Calculated properties

WC predicts that InPbTeF [P4/nmm] has a density of states within about 0.2 eV of the Fermi level of 0.439 states/eV per atom.
PET-MAD-S 1.6 (machine-learned potential) gives MgPb3S3Se [Pmmm] a volume of 25.5 Å³ per atom.
SevenNet-0 (machine-learned potential) predicts that MoPdTe4 [P21/c, #14] (remark: without LO-TO splitting) has a highest zone-center phonon frequency of 138 cm⁻¹.
OFR2 gives Ru2IrCo3Ni2 [Pmmm] (+1.5% biaxial strain in the (001) plane) a density of states within about 0.2 eV of the Fermi level of 1.089 states/eV per atom, a spin polarisation near the Fermi level of -10.49 % and a largest spin moment on one atom of 1.735 μB.
evGW0@r²SCAN predicts that InAlAs2 [P3m1, #156] has a calculated smallest direct gap of 1.552 eV.
vdW-DF3-opt2 predicts that PdIn [Cmcm, #63] (remark: doubtful) has a mean Fermi velocity of 9.085 10⁵ m/s.
DFT-PBEsol predicts that Y2Ni3SnGe4 [P-4m2, #115] (at the lattice parameters of Y2Ni3AlGe4) has a calculated band gap of 0.00 eV.
MACE-MPA-0 (machine-learned potential) predicts that CaLa2Nb2O9 [I4/mmm, #139] (remark: without LO-TO splitting) has a highest zone-center phonon frequency of 775 cm⁻¹.
SevenNet-0 (machine-learned potential) predicts that KBi2NbO6 [C2/m, #12] has a volume of 16.4 Å³ per atom.
DFT-PBEsol gives Na2MnSnSe4 [I-4, #82] (uniaxial strain ∥ [001]: +1.2%) a volume of 28.3 Å³ per atom.
DFT-PBEsol predicts that Na6SnS4 [P63mc, #186] has a formation energy of -0.87 eV per atom.
HSEsol gives Pb2SSe [P4/mmm, #123] a calculated band gap of 0.67 eV. In experiments on PbS0.5Se0.5 (alloy, Fm-3m), the band gap is 0.33 eV (300 K).
DFT (r2SCAN) gives monoclinic FeNbO4 [P2/c, #13] ((001) biaxial strain, ε = -2%) a volume of 10.6 Å³ per atom. As measured, unstrained FeNbO4 (P2/c) has a volume of 10.82 Å³/atom (diffraction).
DFT (r2SCAN) gives a free-standing 2D crystal of GaB3N2P2 (uniaxial strain ε_yy = +2%, y in-plane and ⊥ shortest lattice vector) (remark: doubtful) an ionization potential of 5.27 eV.
DFT-PBEsol gives Ni4AuSn [C2/m, #12] (remark: doubtful: the average over energy may be far from the value at the Fermi level itself, and can even change the other way) a density of states within about 0.2 eV of the Fermi level of 0.925 states/eV per atom.
HSE12s gives Fe4Co4SiGe3 [Pm] a largest spin moment on one atom of 3.224 μB.
r²SCAN+D3(BJ) gives C6H6N4O2 [P-1, #2] ((100) biaxial strain, ε = -2%) a lattice constant a of 5.073 Å, a lattice constant b of 6.885 Å, a lattice constant c of 9.722 Å, a density of 1.748 g/cm³, a mean distance to the nearest neighbour of 1.151 Å and a shortest distance from N to its first shell of neighbours of 1.013 Å. As measured, C6H6N4O2 (P-1) has a = 5.025, b = 7.098, c = 10.12 Å (single crystal, 153 K, single-crystal diffraction, on the paper's own axes).
HSE03 predicts that Mo4ReS9Te [Cm, #8] ((001) biaxial strain, ε = -0.8%) has a largest spin moment on one atom of 0.569 μB.
DFT-PBEsol predicts that TiSn3S4Te4 [C2, #5] ((100) biaxial strain, ε = -1.5%) has a volume of 26.4 Å³ per atom.
DFT (LDA) gives C2Cl4N3P [Cmcm, #63] ((010) biaxial strain, ε = -1.5%) a volume of 17.4 Å³ per atom.
DFT-PBEsol predicts that Ir2Rh4Al3Ga3 [Pmmm] (+0.8% uniaxial strain along [100]) has a volume of 13.4 Å³ per atom.
DFT-PBEsol predicts that Na2MgSnS4 [I-42m, #121] has a bulk modulus of 32 GPa.
r²SCAN+D3(BJ) gives Al4N2PAs [Pmm2, #25] a volume of 20.0 Å³ per atom.
PET-MAD-S 1.6 (machine-learned potential) gives TaIn2 [P6222, #180] a volume of 20.6 Å³ per atom.
PBEsol+DMFT predicts that Fe5AlSi4 [P4/mmm, #123] has a largest lasting moment of a d shell in the paramagnet of 0.120 μB, a largest instantaneous moment of a d shell of 1.558 μB and a mass enhancement of the quasiparticles of 1.259.
hybrid DFT (HSE06) gives Na2SrSe2 [P-3m1, #164] (+2% (11-20) biaxial strain, out-of-plane dimension fixed) a mean distance to the nearest neighbour of 2.956 Å, a shortest distance from Se to its first shell of neighbours of 2.891 Å and a longest distance from Se to its first shell of neighbours of 3.248 Å.
hybrid DFT (HSE06) predicts that VRuCoPd [Pmmm, #47] has a bulk modulus of 270 GPa.
DFT-PBEsol predicts that YbPt5 [P6/mmm, #191] (+2.4% uniaxial deformation along [0001], cell otherwise fixed) (remark: doubtful: two programs disagree under PBEsol) has a density of states within about 0.2 eV of the Fermi level of 0.620 states/eV per atom and an energy relative to the unstrained cell of 12.43 meV/atom.
r²SCAN+D3(BJ) predicts that SeO2 [P42/mbc, #135] (under 4.5 GPa) has an onset of strong absorption (10 per μm) of 4.290 eV, a reflectance at 589 nm of 14.63 %, a refractive index at 589 nm of 2.239, an extinction coefficient at 589 nm of 0.000, a refractive index at 193 nm of 2.137 and an extinction coefficient at 193 nm of 1.399. When SeO2 (P42/mbc) at ambient pressure is measured, the refractive index is 1.76 (at 589 nm).
GLLB-SC predicts that Sn2H2Cl4 [P21/c, #14] (under 1 GPa) (remark: doubtful) has a mean electron effective mass of 1.54 electron masses.
r²SCAN+D3(BJ)-ATM predicts that C4H12F2CuN20 [P4nc, #104] has a calculated band gap of 1.65 eV.
DFT-PBEsol gives TiRuPtZn [F-43m, #216] a density of 12.19 g/cm³, a mean distance to the nearest neighbour of 2.626 Å, a lattice constant a of 6.066 Å and a mean distance from the Ru site to its 8 nearest neighbours of 2.626 Å.